DFT results

We ran r²SCAN on ZnNi4La (P-6m2) and found that its heat of formation is -0.29 eV atom⁻¹.
When Ag3PS4 (silver tetrathiophosphate) (Pmn2_1) is calculated with HSE06, the calculated minimum direct energy gap is 2.35 eV. In the lab, it shows an optical gap of 2.43 eV (at room temperature, by diffuse reflectance).
When HfTe2O6 (P-3) is calculated with PBE, the average volume per atom is 21.7 Å3/atom.
We ran PBE on CdTbCsTe3 (Cmcm) and found that its heat of formation is -1.10 eV atom⁻¹.
We ran r2SCAN+rVV10 on VO(PO4) (P4/n) and found that its theoretical density is 3.41 g/cm^3, its energy above the convex hull of competing phases is 21 meV atom⁻¹ and its atomisation energy per atom is 5.70 eV atom⁻¹.
We ran r2SCAN+rVV10 on PbBiO2Cl (I4mm) and found that its theoretical density is 8.41 g/cm^3, its energy above the convex hull of competing phases is 9 meV atom⁻¹ and its atomisation energy per atom is 4.02 eV atom⁻¹. In the lab, PbBiO2Cl (perite, Cmcm) shows a density of 8.16 g/cm³.
When BaCaCl4 (P21/c) is calculated with r2SCAN+rVV10, the calculated energy band gap is 5.70 eV.
We ran r²SCAN on FeScB4 (Pbam) and found that its average volume per atom is 8.6 Å3/atom.
When IrCaNaH6 (F-43m) is calculated with r²SCAN, the theoretical density is 4.71 g/cm^3, the energy above the convex hull of competing phases is -60 meV atom⁻¹ and the atomisation energy per atom is 3.35 eV atom⁻¹.
We ran r2SCAN+rVV10 on AgK2BSe4 (P-1) and found that its heat of formation is -0.65 eV atom⁻¹.
We ran r²SCAN on Co4As3S5 (R3) and found that its largest atomic magnetic moment is 0.42 Bohr magnetons, its magnetic polarization J is 0.07 T, its absolute spin polarisation at the Fermi level is 100 % and its energy change from FM to the most stable non-FM ordering is 6 meV per magnetic atom.
When PbS2O7 (lead pyrosulfate) (C2/c) is calculated with r2SCAN+rVV10, the heat of formation is -1.45 eV atom⁻¹.
When VO2 (vanadium dioxide) (Fd-3m) is calculated with r2SCAN+U, the theoretical density is 2.03 g/cm^3, the energy above the convex hull of competing phases is 127 meV atom⁻¹ and the electronic DOS g(EF) is 0.20 per eV per atom. As measured, VO2 (P21/c) has a density of 4.65 g/cm³.
When Eu3PI3 (Cc) is calculated with r2SCAN+rVV10, the calculated energy band gap is 0.60 eV.
We ran r2SCAN+D3 on Al3LaC3 (P6_3/mmc) and found that its theoretical density is 4.56 g/cm^3, its energy above the convex hull of competing phases is 25 meV atom⁻¹ and its electronic DOS g(EF) is 0.062 per eV per atom.
When BaH2 (barium hydride) (Pnma) is calculated with r2SCAN+rVV10, the net magnetization is 0.00 Bohr magnetons per atom.
We ran r²SCAN on AlCs3O3 (C2/m) and found that its theoretical density is 4.93 g/cm^3, its energy above the convex hull of competing phases is 8 meV atom⁻¹ and its atomisation energy per atom is 4.11 eV atom⁻¹.
We ran r²SCAN on wurtzite HgS (P63mc) and found that its theoretical density is 7.38 g/cm^3, its energy above the convex hull of competing phases is 22 meV atom⁻¹ and its electronic DOS g(EF) is 0.00 per eV per atom. Measurements on HgS (phase not stated) find a density of 7.73 g/cm³.
We ran r2SCAN+rVV10 on Np2Se4S (P4_2/nmc) and found that its net magnetization is 1.00 Bohr magnetons per atom.
We ran HSE06 on MgNa2Ge5 (I-42d) and found that its calculated minimum direct energy gap is 1.30 eV.
We ran r2SCAN+U on CoV3O6 (P1) and found that its average volume per atom is 10.1 Å3/atom.
When CdCO3 (cadmium carbonate) (P-62c) is calculated with r²SCAN, the heat of formation is -1.45 eV atom⁻¹. As measured, CdCO3 (R-3c) has a formation enthalpy of -750.6 kJ/mol, or -1.556 eV/atom.
We ran optB86b-vdW on BiPt2Te3 (P3m1) and found that its heat of formation is -0.35 eV atom⁻¹.
When ScSO4Cl (Pnma) is calculated with r2SCAN+rVV10, the theoretical density is 2.69 g/cm^3 and the atomisation energy per atom is 5.18 eV atom⁻¹.
We ran r2SCAN+rVV10 on Na2CaCl4 (P4122) (no spin) and found that its theoretical density is 2.02 g/cm^3 and its atomisation energy per atom is 3.79 eV atom⁻¹.
We ran r2SCAN+rVV10 on Ti2CsICl4 (C2/m) and found that its average volume per atom is 29.0 Å3/atom.
When SnBaLi2Se4 (I-42m) is calculated with PBE, the theoretical density is 4.39 g/cm^3, the energy above the convex hull of competing phases is -29 meV atom⁻¹ and the atomisation energy per atom is 3.53 eV atom⁻¹.
When CuCrZr2Se4 (P-3m1) is calculated with r2SCAN+rVV10, the net magnetization is 0.00 Bohr magnetons per atom.
We ran r2SCAN+rVV10 on KAu (potassium auride) (P6_3/mmc) and found that its average volume per atom is 32.6 Å3/atom.
We ran PBE on Be2BaP2 (I4/mmm) and found that its average volume per atom is 18.0 Å3/atom.
When Rb2Se2O3 (P-3m1) is calculated with r²SCAN, the average volume per atom is 23.8 Å3/atom.
When KTbSe4 (P4/nbm) is calculated with PBE, the average volume per atom is 27.7 Å3/atom.